First-principles data

[PBEsol] tetragonal Ca2LiNSr (P4/mmm), at the lattice parameters of SrCa2AgN: resistivity times mean free path, ρλ (along c) = 17.30 10⁻¹⁶ Ω m²
[PBEsol+SOC] cubic Al7Cu (Fm-3m), at the lattice parameters of AgAl7: computed band gap = 0.00 eV
[r2SCAN] cubic GdInNi4 (F-43m): net magnetic moment = 1.13 μB/atom; vs lab value: saturation moment per atom = 1.15 μB (powder, 2 K, SQUID magnetometry)
[PBEsol] orthorhombic NiV5 (Cmmm), P = 1.5 GPa (remark: without LO-TO splitting): highest zone-center phonon frequency = 308 cm-1
[r2SCAN] alpha-stannous sulfide (Pnma): lowest optical phonon at the zone centre (negative if imaginary) = 38.09 cm⁻¹, mean lattice thermal conductivity at 300 K = 2.665 W/(m K), mean lattice thermal conductivity at 300 K with a single isotope of each element = 2.738 W/(m K); vs lab value: thermal conductivity = 2.42 W/(m K) (single crystal, 300 K, light flash and DSC)
[r2SCAN] trigonal Br6HgInRb (P312), at the lattice parameters of CsHgInBr6 (remark: without LO-TO splitting): highest zone-center phonon frequency = 177 cm-1
[PBEsol] BaSr2ZrAl2O9 (P-3m1): formation energy = -2.89 eV/atom
[OFR2] cubic BaF3Fr (Pm-3m): volume = 25.2 Å³/atom
[SOGGA] Cs2RbSbF6 (Fm-3m): formation energy = -2.59 eV/atom
[PBEsol] tetragonal CaPtRuSi2 (I-4m2) (remark: without LO-TO splitting): highest zone-center phonon frequency = 440 cm-1
[r2SCAN] Bi2ScAlO6 (R3): mean electron effective mass = 0.51 m_e
[HSE06] tetragonal MoNi2Zn (P4/mmm): elastic Debye temperature = 471.1 K
[PBEsol] tetragonal AlCo2Fe (P4/mmm): longitudinal speed of sound in a polycrystal = 6.812 km/s, transverse speed of sound in a polycrystal = 3.783 km/s, elastic Debye temperature = 561.9 K
[PET-MAD-S 1.6 (machine-learned potential)] tetragonal In5RuY (P4/mmm): formation energy = -0.42 eV/atom
[PBEsol] InGa3As4 (I-42m): lowest optical phonon at the zone centre (negative if imaginary) = 63.62 cm⁻¹
[r2SCAN+rVV10] cubic aluminium nitride (AlN) (Fm-3m), -3% (110) biaxial strain: energy relative to the unstrained cell = 36.07 meV/atom, mean in-plane stress, positive in tension = -24.71 GPa
[PBEsol] Cd2SnSiP4 (I-42m): elastic constant C33 = 110.3 GPa, elastic constant C44 = 43.15 GPa, Poisson's ratio (Hill average) = 0.304, longitudinal speed of sound in a polycrystal = 5.092 km/s, transverse speed of sound in a polycrystal = 2.701 km/s, elastic Debye temperature = 316.6 K
[PET-OMAD-S (machine-learned potential)] tetragonal CsNa2NbO4 (I-42m), -1% (001) biaxial strain: energy relative to the unstrained cell = 0.947 meV/atom, mean in-plane stress, positive in tension = -0.858 GPa
[rSCAN] K2CsOI (P4/mmm): computed band gap = 0.85 eV
[TM] rhombohedral Mo3Nb2 (R-3m), P = 4 GPa: computed band gap = 0.00 eV
[r2SCAN] tetragonal FePd3Zn2 (P4/mmm): density of states within about 0.2 eV of the Fermi level = 0.453 states/eV per atom, spin polarisation near the Fermi level = -54.87 %, largest spin moment on one atom = 3.387 μB
[HSE06] tetragonal Be2HgS4Zn (P-42m), -1% (001) biaxial strain (remark: without LO-TO splitting): highest zone-center phonon frequency = 556 cm-1
[PBEsol] trigonal Br6CaCsSb (P312) (remark: without LO-TO splitting): highest zone-center phonon frequency = 215 cm-1
[r2SCAN+D4] CsCuSe (Cmcm) (remark: without LO-TO splitting): highest zone-center phonon frequency = 334 cm-1